| formula | space group | case | method | remark | valence band maximum below the vacuum level [eV] | observed |
|---|---|---|---|---|---|---|
| GaAl2Bi3 | No. 44 | (0 1 0) facet, slab thickness = 20.2 Å | r2SCAN | - | 4.37 | - |
| ordered Bi2Se0.5Te2.5 | - | neutral tellurium vacancy (site 1 of 3) in a sheet, supercell of 20 atoms | PBE | doubtful | 4.78 | - |
| ordered Sn0.5Si0.5O2 | No. 65 | (0 1 0) facet, slab thickness = 6.5 Å | PBEsol | - | 7.51 | - |
| stibnite Sb2S3 | Pnma | sheet, 1 layer | r²SCAN+D3(BJ) | - | 5.62 | - |
| TiO2-II | Pbcn | (001) surface, 4.9 Å film | PBEsol | - | 7.01 | TiO2 (P42/mnm): ionisation energy 7.36 eV (single crystal, (001) face, photoelectron spectroscopy) |
| Ga2O3 | - | (100)-oriented film, ~12 Å thick, outermost Ga replaced by Al | PBEsol | - | 6.78 | - |
| WMoS2Se2 | Cm | sheet, 2 layers | PBE+D3(BJ) | doubtful | 5.15 | - |
| Si3GeSn2 | No. 119 | (1 0 0) facet, 6.2 Å slab, dangling bonds saturated with H | LDA | - | 4.62 | - |
| Si2CGe | No. 26 | (1 1 0) facet, slab thickness = 9.0 Å | PBE+D3 | - | 4.89 | - |
| cristobalite-like GeSe2 | No. 122 | (1 1 0) facet, slab thickness = 8.2 Å | HSE06@PBE | - | 6.67 | - |
| Sn2CGe | No. 156 | (11-20) facet, slab thickness = 7.9 Å | PBEsol | - | 4.43 | - |
| InGaAsSb | No. 156 | (11-20) facet, slab thickness = 4.4 Å | PBE+D4 | - | 5.19 | - |
| beta-Si3N4 | - | (0001) facet, slab thickness = 7.3 Å | AM05 | - | 5.65 | - |
| Ga3PAsSb | No. 156 | (11-20) facet, slab thickness = 8.1 Å | PBEsol | - | 4.88 | - |
| Al3As2Sb | No. 44 | (0 1 0) facet, slab thickness = 12.4 Å | HSEsol | - | 5.32 | - |
| B5N2P3 | No. 44 | (0 1 0) facet, slab thickness = 14.8 Å | r2SCAN | - | 5.38 | - |